Calculated properties

LDA predicts that MoVSSe3 [#156] (at the lattice parameters of WMoSSe3) (remark: doubtful) has a density of states N(E) averaged over approximately E_F ± 0.2 eV of 0.485 states/eV per atom, a spin polarization ratio near the Fermi energy of -5.39 % and a maximum local spin moment of 0.274 μB.

PBEsol gives platinum an elastic tensor component C44 of 78.36 GPa, a Poisson's ratio (Hill) of 0.393, a longitudinal sound velocity v_l (polycrystalline) of 4.197 km/s, a shear sound speed (polycrystalline) of 1.764 km/s and a Debye temperature from elastic wave velocities of 240.8 K. Experiment gives it a C44 of 76.5 GPa (single crystal, 300 K), a Poisson's ratio of 0.39 (298 K), a longitudinal speed of sound of 3.96 km/s (polycrystal, 293 K), a transverse speed of sound of 1730 m/s (293 K) and a Debye temperature of 225 K (fcc, 298 K).

PBEsol predicts that a nanosheet of NbLuN2Br2 (at the lattice parameters of ScNbN2Br2) (remark: doubtful) has an ionization energy of 6.64 eV.

PET-OMAD-S (machine-learned potential) predicts that ZrTa3Si4 [Pm] has a lowest zone-center optical phonon frequency (negative if imaginary) of 115.3 cm-1.

PBEsol predicts that NiCoGeS4 [#8] (at the lattice parameters of CoNiSnS4) has a mean NN distance of 2.233 Å and a mean distance d_avg of the 6 nearest atoms from the Ge site of 2.489 Å.

PBEsol+D3(BJ) predicts that cubic lanthanum aluminum oxide [#221] (+0.8% equibiaxial strain in (001)) has a m_e* of 0.50 m_0.

PBE+U gives LaMnTeO6 [Cc] a length of lattice vector a of 5.200 Å, a b-axis length of 9.258 Å, a cell parameter along the c axis of 10.43 Å and an angle β between the conventional lattice vectors a and c of 90.80 °.

rSCAN predicts that CuAuO [#67] (remark: doubtful: it includes the strain energy of another functional's geometry) has a ΔE_f of -0.18 eV/atom.